First-principles data

Q: What does r²SCAN+rVV10 give for HoMnPS (P3m1)?
A: The ρ_calc is 5.44 g/cm³, the energy above the convex hull of competing phases is 81 meV atom⁻¹ and the electronic density of states at the Fermi level N(EF) is 0.03 per eV per atom.

Q: What does r²SCAN give for Lu2O3 (C2/m)?
A: The ρ_calc is 8.79 g/cm³ and the cohesive energy of the solid is 7.06 eV per atom.
As measured, Lu2O3 (cubic, Ia-3) has a density of 9.42 g/cm³ (293 K).

Task: estimate the r²SCAN+rVV10 result for TaLaON2 (I2_12_12_1).
Answer: calculated bandgap energy 1.24 eV
Measurements on TaLaON2 (C2/m) find a band gap of 1.99 eV (powder, diffuse reflectance).

Task: estimate the r²SCAN+U result for BaNiSe2O6 (R-3).
Answer: average volume per atom 14.7 Å3/atom

Task: estimate the r²SCAN result for Pt4Ni5Co10Ge (P4/mmm).
Answer: incompressibility 211 GPa

Task: estimate the r²SCAN+U result for TaAlNiO6 (Pbcn).
Answer: net magnetization 0.00 μ_B/atom

Task: estimate the r²SCAN+rVV10 result for Mo5O14Cl2 (P2_1).
Answer: ρ_calc 4.11 g/cm³, energy above the convex hull of competing phases 8 meV atom⁻¹ and cohesive energy of the solid 5.44 eV per atom

Task: estimate the r²SCAN result for Ti3OsIr (P4mm).
Answer: average volume per atom 15.0 Å3/atom

Task: estimate the r²SCAN+U result for In2Ni2O5 (P1).
Answer: net magnetization 0.00 μ_B/atom

Task: estimate the r²SCAN+rVV10 result for ZnZrTe3 (Pm).
Answer: average volume per atom 30.2 Å3/atom

Task: estimate the r²SCAN result for Au3Os5Ta24 (P4/mmm).
Answer: calculated bandgap energy 0.00 eV

Task: estimate the r²SCAN+rVV10 result for Nb2SiO7 (F222).
Answer: E_form -2.87 eV per atom

Task: estimate the r²SCAN+rVV10 result for MnAl2Te4 (P-3m1).
Answer: average volume per atom 30.4 Å3/atom

Q: What does r²SCAN give for Ga9O8 (C2/m)?
A: The ρ_calc is 5.82 g/cm³, the cohesive energy of the solid is 4.37 eV per atom and the electronic density of states at the Fermi level N(EF) is 0.084 per eV per atom.

Q: What does r²SCAN give for Ni3CoSi4 (Pm)?
A: The shear modulus is 91 GPa and the modulus of elasticity is 236 GPa.

Task: estimate the r²SCAN+rVV10 result for SnSF2 (P3121).
Answer: ρ_calc 4.65 g/cm³, energy above the convex hull of competing phases 179 meV atom⁻¹ and cohesive energy of the solid 3.80 eV per atom

Task: estimate the r²SCAN result for RuMg2SrH8 (P-3m1).
Answer: ρ_calc 3.33 g/cm³, energy above the convex hull of competing phases -19 meV atom⁻¹ and cohesive energy of the solid 3.02 eV per atom

Q: What does r²SCAN+rVV10 give for RuNF2 (P2_1/c)?
A: The ρ_calc is 5.45 g/cm³, the energy above the convex hull of competing phases is -63 meV atom⁻¹ and the cohesive energy of the solid is 4.64 eV per atom.

Q: What does r²SCAN+U give for CaNiScO4 (C2/c)?
A: The ρ_calc is 3.80 g/cm³ and the energy above the convex hull of competing phases is 198 meV atom⁻¹.

Task: estimate the r²SCAN+rVV10 result for BiCuC2O6 (Pbcn).
Answer: calculated Eg (direct) 2.33 eV

Task: estimate the r²SCAN+rVV10 result for β-TeO2.
Answer: shear modulus 19 GPa and modulus of elasticity 50 GPa
Measurements on TeO2 (P41212) find a Young's modulus of 45 GPa. Measurements on TeO2 (tetragonal, P41212) find a shear modulus of 18.99 GPa (298 K, Hill average from single-crystal constants, ultrasonic pulse).

Task: estimate the r²SCAN result for Al4YN5 (R3m).
Answer: E_form -1.52 eV per atom

Q: What does r²SCAN+rVV10 give for ScAs3Se6 (P-1)?
A: The average volume per atom is 24.5 Å3/atom.

Task: estimate the r²SCAN+rVV10 result for CoKAs (P4/nmm).
Answer: average volume per atom 25.2 Å3/atom